Simulation summary

Within GGA-PBE, monoclinic scandium aluminum nitride ScAl2N3 [Cm] is found to have a calculated band gap E_g of 3.82 eV.
A neutral Se-on-Te antisite (Se_Te) in cubic ordered HgTe0.75Se0.25 [P-43m] (32-atom cell) was studied in PBE0, where its calculated widest gap in the density of states around E_F equals 0.972 eV and its calculated highest occupied to lowest unoccupied eigenvalue gap equals 0.972 eV.
Within GGA-PBE, hexagonal Ge2 Mn6 Si2 Sn2 Y1 [P6/mmm] is found to have a D_calc of 7.191 g/cm³, an average nearest-neighbor distance ⟨d_NN⟩ of 2.599 Å, an a of 5.195 Å, a cell length c of 8.472 Å, a mean Sn–neighbor distance (8 nearest neighbors) of 2.758 Å and a mean Si–neighbor distance (8 nearest neighbors) of 2.749 Å.
A freestanding sheet of 1T-HfSe2 [P-3m1] (1 layer) was studied in LDA, where its EA equals 5.25 eV.
orthorhombic niobium tungsten vanadium oxide Nb2WVO8 [Cmm2] was studied in GGA-PBEsol (remark: not the ground state), where its a equals 6.729 Å, its b equals 6.820 Å, its cell length c equals 5.779 Å, its D_calc equals 6.870 g/cm³, its average nearest-neighbor distance ⟨d_NN⟩ equals 1.965 Å and its minimum interatomic distance equals 1.904 Å.
A neutral Si-on-Ti antisite (Si_Ti) (site 1 of 2) in tetragonal N8 Si1 Ti5 [I-4] (28-atom cell, from the pure elements) was studied in r²SCAN, where its formation energy E_f equals 0.75 eV.
Within r²SCAN, trigonal Au-Cu-Sn compound Au5CuSn6 [P-3m1] (remark: doubtful: it includes the strain energy of another functional's geometry) is found to have a formation energy from the elements of -0.12 eV per atom.
Within GGA-PBEsol, the (001) surface of CoB [Pnma] (7.8 Å film) is found to have a surface energy per unit area of 3.60 J/m2.
Within LDA, tetragonal ordered Sn0.5Si0.5O2(100) [P-42_1m] (8.9 Å film) (remark: doubtful: it includes the strain energy of another functional's geometry) is found to have a surface energy per unit area of 1.37 J/m2.
orthorhombic Ti-W compound TiW5(010) [Cmmm] (20.2 Å film) was studied in GGA-PBE, where its work function equals 4.86 eV.
chalcopyrite ZnGeP2(110) [I-42d] (7.8 Å film) was studied in HSE, where its calculated band gap E_g equals 1.38 eV. Experimentally, bulk ZnGeP2 (I-42d) has a band gap of 2.0 eV (single crystal, absorption edge and electroreflectance).
Within SevenNet-0 (machine-learned potential), ZrSi2-type HfGe2(001) (9.3 Å film) is found to have a surface energy per unit area of 1.16 J/m2.
Within r²SCAN, the neutral N vacancy (V_N) in rhombohedral C1 N1 Nb1 Ta1 [R3m] (28-atom cell) is found to have a mean outward relaxation of the nearest neighbours around the defect of -0.051 Å and a largest host-atom relaxation distance of 0.084 Å.
The (110) surface of Ti2GaAl [Pmmm] (4.6 Å film) was studied in vdW-DF-cx, where its work function equals 4.10 eV.
Within PET-OMAD-S (machine-learned potential), the (11-20) surface of MoP [P-6m2] (6.4 Å film) is found to have a surface energy per unit area of 2.53 J/m2.
zinc blende Si0.5Ge0.5 was studied in GGA-PBE, where its G_H equals 54.44 GPa, its aggregate Young's modulus Y (VRH) equals 130.2 GPa, its mixing enthalpy (reference states: Ge and Si, both in space group Fd-3m) equals 29.47 meV/atom, its Poisson's ratio ν_H in the Hill approximation equals 0.196, its longitudinal sound speed in the polycrystalline material equals 6.220 km/s and its transverse elastic wave velocity in the polycrystal equals 3.824 km/s.